| Compound | Symmetry | Case | Method | Remark | V/N [Å³ per atom] | experimental value |
|---|---|---|---|---|---|---|
| PtNiGe2 | Pmc21 | - | PET-OMat-S (machine-learned potential) | - | 15.2 | - |
| TaVS5 | Pm, no. 6 | pressure: 9 GPa | PBEsol | - | 16.3 | - |
| RuCoNiSi6 | Imm2, no. 44 | pressure: 16 GPa | PBE | - | 12.7 | - |
| Mg2Zn3O5 | R3m, no. 160 | pressure: 8 GPa | rigid-ion Morse (force field) | - | 11.3 | - |
| stishovite (silica) | P42/mnm, no. 136 | pressure: 8 GPa | BKS (force field) | - | 7.5 | SiO2 (P42/mnm) at ambient pressure: volume 7.76 Å³/atom (diffraction) |
| hafnium tetrachloride | P2/c, no. 13 | - | PBE+D3(BJ) | - | 27.0 | volume 27.35 Å³/atom (diffraction) |
| Mg2NbGeO6 | R3, no. 146 | - | MACE-MPA-0 (machine-learned potential) | - | 10.8 | - |
| spinel cadmium indium selenide | - | - | PET-OMat-S (machine-learned potential) | - | 27.7 | - |
| MgZn3O4 | P3m1, no. 156 | -0.75% (10-10) biaxial strain | MACE-MPA-0+D3(BJ) (machine-learned potential) | - | 12.0 | - |
| ZrTaC2 | R3m, no. 160 | - | PET-OMAD-S (machine-learned potential) | - | 14.9 | - |
| La3Re2O10 | C2/m, no. 12 | - | SevenNet-l3i5 (machine-learned potential) | - | 13.7 | volume 13.31 Å³/atom (diffraction) |
| Zn5Ga | R32, no. 155 | - | PBE | - | 16.4 | - |
| Mo2PS2 | R-3m, no. 166 | pressure: 1.5 GPa | PBE+D3(BJ) | - | 15.4 | - |
| tetragonal perovskite lead titanate | - | +1.6% [110] uniaxial strain | PET-OMat-S+D3(BJ) (machine-learned potential) | - | 12.8 | unstrained PbTiO3 (P4mm): volume 12.68 Å³/atom (298 K, diffraction) |
| AgCuCoSn | F-43m, no. 216 | pressure: 2.5 GPa | PBEsol | - | 14.4 | - |
| Al2AsSb | R3m | +0.75% biaxial strain in the (0001) plane | PBE+D3(BJ) | - | 26.3 | - |
| SrSnO2 | P4mm, no. 99 | - | LDA | doubtful: it relaxed to a cell whose proportions differ from the given one's by over 8% | 15.5 | - |
| manganese arsenide | Fm-3m, no. 225 | - | PBEsol | - | 16.2 | MnAs (Pnma): volume 16.73 Å³/atom (diffraction) |
| LaNd3Zr4O14 | R-3m, no. 166 | - | PBEsol | - | 13.7 | - |
| VW | R-3m, no. 166 | - | PBEsol | - | 14.4 | - |
| NbCrAlC | P63mc, no. 186 | - | PBE | - | 12.9 | - |
| zinc telluride | - | +0.5% (001) biaxial strain | PBE | - | 29.6 | unstrained ZnTe (F-43m): volume 28.22 Å³/atom (diffraction) |
| silver sulfide | Fm-3m, no. 225 | - | PBEsol | - | 18.9 | Ag2S (P21/c): volume 18.95 Å³/atom (diffraction) |
| TiZr3O8 | Pmmm | - | PBEsol | - | 10.4 | - |
| delafossite LaCuO2 | R-3m, no. 166 | - | PET-OMAD-S (machine-learned potential) | - | 18.0 | volume 18.10 Å³/atom (diffraction) |
| AgGaOS | Pmm2 | -3.6% biaxial strain in the (010) plane | PW91 | - | 17.3 | - |
| SiGe | P3m1, no. 156 | +0.5% [1-100] uniaxial strain | LDA | - | 20.9 | - |
| Ga3AlSb4 | Cm, no. 8 | - | PBEsol | - | 28.7 | - |
| CaMnZn | P4/nmm, no. 129 | - | PBEsol | - | 20.4 | - |
| Li2InPb | Fm-3m, no. 225 | +1% (001) biaxial strain | PBEsol | - | 20.3 | - |
| LaAg2 | Imma, no. 74 | +2% (010) biaxial strain | r2SCAN | - | 24.6 | - |
| TaVSe5 | Pm, no. 6 | - | PBE | - | 26.9 | - |